Calculated properties

According to PBE, KSr2Ni8Sn3 (Pnnm) has a formation energy from the elements of -0.1 eV per atom.
At the PBE level, Hf2TcFe3 (P63/mmc) shows an atomic volume of 15 Å³/atom.
At the LDA level, TlCuSnN2 (P-4m2) shows an electronic density of states near the Fermi level (within about 0.2 eV) of 0.211 states/eV per atom.
According to PBE, Ge2Si (Cmcm) has a polycrystalline shear modulus in the Voigt-Reuss-Hill approximation of 50.76 GPa and a Young's modulus E in the Hill approximation of 122.5 GPa.
At the r²SCAN level, ordered Zr0.2Ti0.8N (R-3m) shows an atomic volume of 10 Å³/atom.
According to PET-MAD-S 1.6 (machine-learned potential), Sr4AlVO8 (C2/m) has a lowest Γ-point phonon frequency excluding acoustic modes (imaginary reported as negative) of -233.5 cm-1.
At the PBEsol level, BaSrHfZrO6 (F-43m) shows a ΔE vs. P4/nmm order of 3.633 meV atom⁻¹.
According to PET-MAD-S 1.6 (machine-learned potential), RbLuF4 (R-3m) has a B0 of 59 GPa.
At the r²SCAN level, ScPO4 (I-4) shows a calculated min. direct gap of 5.775 eV.
At the PET-OMat-S (machine-learned potential) level, Ni3Cu3Al2 (R-3m) shows a formation energy from the elements of -0.3 eV per atom.
At the PBEsol level, ordered Sn0.5625Si0.4375 (Cmm2) (+1.6% equibiaxial strain in (001), other strain components zero) shows an electronic density of states near the Fermi level (within about 0.4 eV) of 0.088 states/eV per atom, an energy relative to the unstrained structure of 5.207 meV atom⁻¹ and an average in-plane stress (tensile positive) of 1.983 GPa.
According to PET-OMat-S (machine-learned potential), Cu2HgSiTe4 (I-42m) (under 4 GPa) has an atomic volume of 27 Å³/atom.
At the LDA (VWN) level, CeAg2Ge2 (I4/mmm) (at the lattice parameters of CeNi2Ge2) (remark: doubtful) shows an electronic density of states near the Fermi level (within about 0.2 eV) of 0.963 states/eV per atom.
At the PET-OMat-S (machine-learned potential) level, RuPtNiSi6 (P3m1) shows a lowest Γ-point phonon frequency excluding acoustic modes (imaginary reported as negative) of 56.42 cm-1.
According to GFN1-xTB (tight binding), Ti2O3 (R-3m) (remark: doubtful: it relaxed to a cell whose proportions differ from the given one's by over 8%) has an atomic volume of 21 Å³/atom. Experiment gives Ti2O3 (R-3c) a volume of 10.53 Å³/atom (diffraction).
According to PBE, ordered Zr0.5Ti0.5Si2 (F222) (+0.8% (001) biaxial strain) (remark: doubtful) has an energy relative to the unstrained structure of 1.627 meV atom⁻¹.
At the B3LYP level, PbTiO2S (P4/mmm) shows a calculated min. direct gap of 1.252 eV.
According to r²SCAN, CoNi2Fe2 (R3m) has a net spin moment of 1.8 μ_B/atom.
At the r²SCAN level, TiSiO4 (F-43m) (under +1.2% shear between [110] and [001]) (remark: doubtful) shows a conduction-band effective mass of 4.09 m0.
At the PET-OMAD-S (machine-learned potential) level, CaLa2Hf (P-3m1) shows a formation energy from the elements of 0.2 eV per atom.
At the PBE+D3(BJ) level, ordered W0.25Mo0.75S2 (P-6m2) (+1% (0001) biaxial strain) shows a calculated VBM–CBM gap of 0.8 eV.
According to MACE-MPA-0 (machine-learned potential), MgSnN2 (P3m1) has an atomic volume of 15 Å³/atom.
At the PBE level, Mg3In3Si2 (Pm) shows a lattice parameter a of 6.757 angstrom, a unit cell dimension b of 4.252 angstrom, a cell length c of 6.760 angstrom, a mass per unit volume of 4.267 g/cc, an average distance from each atom to its closest neighbor of 2.780 angstrom and a conventional-cell β of 108.4 °.
At the PBEsol level, SrCaRu2O6 (I-42m) (under 4 GPa) shows a relative volume change of -2.056 %.